Computed values

Sr2Au2ZnSi5 (Amm2, no. 38), +1% [100] uniaxial strain by r2SCAN+SOC => cell volume per atom 19.7 Å3/atom
sodalite-type magnesium monoxide by DFT (r2SCAN) => cell volume per atom 14.4 Å3/atom; vs measured: MgO (Fm-3m): volume 9.31 Å³/atom (296 K, diffraction)
hexagonal nickel monoantimonide by BEEF-vdW => cell volume per atom 17.9 Å3/atom; vs measured: volume 17.22 Å³/atom (diffraction)
GaBr2I (P-1, no. 2), pressure: 6 GPa by HSE06+D3 => cell volume per atom 27.3 Å3/atom
Y2CuAl (P4/mmm) by rSCAN => cell volume per atom 22.2 Å3/atom
Sn3S2BrCl (Cm, no. 8) by DFT (PBEsol) (remark: doubtful) => cell volume per atom 30.0 Å3/atom
Li2PbSSe2 (Cmc2_1, no. 36) by PBE0-1/3 => cell volume per atom 25.2 Å3/atom
Ag3In2Ge (P6/mmm, no. 191) by HISS => cell volume per atom 22.3 Å3/atom
Li2RuCl6 (R-3, no. 148) by rVV10 => cell volume per atom 20.7 Å3/atom
HgSnAsSb (I2_12_12_1, no. 24) by DFT (PBEsol) (remark: doubtful: two programs disagree under PBEsol) => cell volume per atom 31.1 Å3/atom
full-Heusler Co2MnGa, +1.6% [110] uniaxial strain by HSE12 (remark: doubtful) => cell volume per atom 14.0 Å3/atom
GaPd2Cu (Fm-3m, no. 225) by r2SCAN+rVV10 => cell volume per atom 13.5 Å3/atom
Fe7Ga (I4/mmm, no. 139) by hybrid DFT (HSE06) => cell volume per atom 12.6 Å3/atom
In2CO (I-42d, no. 122) by DFT (r2SCAN) => cell volume per atom 16.4 Å3/atom
Sr4MgS5 (I4/mmm) by WC => cell volume per atom 25.3 Å3/atom
CdIn2SiN4 (I-42m) by DFT (r2SCAN) => cell volume per atom 13.6 Å3/atom